DFT-LDA run on ZrRu5Si4 (space group P4/mmm, #123) finished: ΔHf = -0.7 eV per atom
optB88-vdW run on Sr2PtZn3Ga4 (space group P-4m2, #115) finished: volume = 21 A^3/atom
GGA-PBEsol run on Ru9Pt (space group P-6m2, #187), under an applied pressure of 5 GPa finished: volume = 13 A^3/atom
r²SCAN run on CaCoFeGe2 (space group I-4m2, #119) finished: net spin moment = 0.8 μB/atom
GGA-PBEsol run on Na2HCl (space group P4/mmm) finished: conduction-band effective mass = 0.43 mₑ
GGA-PBEsol run on HfPdMn (space group I4mm, #107) (remark: not the ground state) finished: polycrystalline longitudinal sound velocity = 4.343 km/s, S-wave velocity of the polycrystalline material = 2.187 km/s, Debye temperature from elastic constants = 289.3 K
DFT-LDA run on CrPtAl (space group P63/mmc, #194) (remark: not the ground state) finished: density of states within about 0.2 eV of the Fermi energy = 0.755 states/eV per atom, spin polarisation in the vicinity of the Fermi level = 10.49 %, max. atomic spin moment ms = 2.640 μ_B
GGA-PBEsol run on YZrGe (space group P4/nmm) finished: ΔHf = -0.8 eV per atom
HSE06+D3(BJ) run on Si3H10Cl2N2O4 (space group P-1) (remark: doubtful: the cell isn't fully relaxed) finished: calculated energy band gap = 6.3 eV
rVV10 run on MnPt2Al (space group Cmmm, #65), (010) biaxial strain, ε∥ = +3%, ε⊥ = 0 (remark: not the ground state) finished: average of the two in-plane principal stresses (tension taken as positive) = 9.075 GPa
r²SCAN run on ordered SnCd2Se1.5Te1.5 (space group Cm, #8) finished: direction-averaged hole mass mh (harmonic mean) = 0.547 mₑ
RS-DDH run on aluminum monoselenide (space group P63mc, #186), using the GaSe cell parameters finished: calculated energy band gap = 1.9 eV
PBEsol+SOC run on Pt4In (space group Imma, #74) (remark: doubtful) finished: density of states within about 0.2 eV of the Fermi energy = 0.631 states/eV per atom
PET-OMAD-S (machine-learned potential) run on ZrTa3Ge2 (space group Fmm2) finished: shear modulus (VRH average) = 89.70 GPa, VRH Young's modulus = 229.1 GPa, Poisson's ratio (Voigt–Reuss–Hill average) = 0.277, polycrystalline longitudinal sound velocity = 4.808 km/s, S-wave velocity of the polycrystalline material = 2.671 km/s, Debye temperature from elastic constants = 343.4 K
MACE-MPA-0 (machine-learned potential) run on Zr6AlGaP (space group P-6, #174) finished: ΔHf = -0.7 eV per atom
WC run on Nb2Co3Cu (space group R-3m, #166), biaxial ε∥ = +2%, (10-10) plane finished: density of states within about 0.2 eV of the Fermi energy = 1.449 states/eV per atom
r²SCAN run on Y2C3N6 (space group R-3c, #167), biaxial ε∥ = +2.4%, (0001) plane finished: volume = 17 A^3/atom
HSE run on alpha-NbO2 (space group I41/a) finished: C33 = 409.7 GPa, C44 = 95.34 GPa, Poisson's ratio (Voigt–Reuss–Hill average) = 0.319, polycrystalline longitudinal sound velocity = 7.950 km/s, S-wave velocity of the polycrystalline material = 4.096 km/s, Debye temperature from elastic constants = 602.8 K [measured: C33 = 388 GPa (single crystal, 293 K), C44 = 94 GPa (single crystal, 293 K), Poisson's ratio = 0.318 (tetragonal, 298 K, Hill average from single-crystal constants, ultrasonic pulse), longitudinal speed of sound = 7.877 km/s (tetragonal, 298 K, Hill average from single-crystal constants, ultrasonic pulse), transverse speed of sound = 4.041 km/s (tetragonal, 296 K, Hill average from single-crystal constants, ultrasonic pulse), Debye temperature = 591 K (single crystal, 295 K, from elastic constants, ultrasonic pulse transit times)]
DFT-LDA run on alpha-PbO (space group P4/nmm) finished: calculated Eg (direct) = 2.179 eV [measured: smallest direct gap = 2.84 eV (300 K, optical absorption)]
r2SCAN+D4 run on ordered Hg0.4Zn0.6Se0.8Te0.2 (space group R3m, #160) (remark: doubtful: it includes the strain energy of another functional's geometry) finished: ΔHf = -0.5 eV per atom
r²SCAN run on Ba2SrLu4O9 (space group R32, #155), under an applied pressure of 15 GPa finished: volume = 14 A^3/atom
PET-OMat-S (machine-learned potential) run on Ti3Mo3CN2 (space group P31m, #157) finished: volume = 12 A^3/atom
PET-MAD-S 1.6 (machine-learned potential) run on ilmenite-type zinc metastannate finished: shear modulus (VRH average) = 53.39 GPa, VRH Young's modulus = 145.0 GPa, C11 = 310.9 GPa, C12 = 154.6 GPa, C13 = 99.32 GPa, C33 = 233.9 GPa
HSE run on Pt2PdMn3 (space group P3m1, #156), ferromagnetic (11-20) sheets with alternating magnetization finished: volume = 16 A^3/atom
PBE0 run on SnPt3S8 (space group C2/m, #12) finished: calculated Eg (direct) = 2.509 eV
r²SCAN run on LiLa2NbO6 (space group P21/c, #14), biaxial ε∥ = +1.2%, (001) plane finished: volume = 13 A^3/atom
r²SCAN run on Rh5Cu4 (space group I4/mmm, #139) finished: density of states within about 0.2 eV of the Fermi energy = 1.458 states/eV per atom
PET-OMat-S (machine-learned potential) run on TiMo8 (space group I4/mmm, #139) finished: shear modulus (VRH average) = 97.61 GPa, VRH Young's modulus = 256.9 GPa, C11 = 401.5 GPa, C12 = 148.0 GPa, C13 = 146.4 GPa, C33 = 411.7 GPa
DFT-LDA run on C16H6S6 (space group C2/c, #15) finished: direction-averaged hole mass mh (harmonic mean) = 1.306 mₑ
PET-OMat-S (machine-learned potential) run on B2 nickel monoaluminide finished: shear modulus (VRH average) = 73.47 GPa, VRH Young's modulus = 190.8 GPa, E − E(CuPt-type) = -252.6 meV atom⁻¹, Poisson's ratio (Voigt–Reuss–Hill average) = 0.298, polycrystalline longitudinal sound velocity = 6.571 km/s, S-wave velocity of the polycrystalline material = 3.523 km/s [measured: shear modulus = 70 GPa (single crystal, aggregate average of measured single-crystal constants), Young's modulus = 206 GPa (B2), Poisson's ratio = 0.31 (CsCl type (B2))]
GGA-PBEsol run on CrRhPd6 (space group P4/mmm, #123) (remark: not the ground state; doubtful) finished: S-wave velocity of the polycrystalline material = 2.601 km/s, Debye temperature from elastic constants = 358.1 K
SevenNet-0 (machine-learned potential) run on magnesium tetraboride (space group Pnma, #62), (100) biaxial strain, ε∥ = +2.4%, ε⊥ = 0 finished: strain energy = 12.59 meV atom⁻¹, average of the two in-plane principal stresses (tension taken as positive) = 9.112 GPa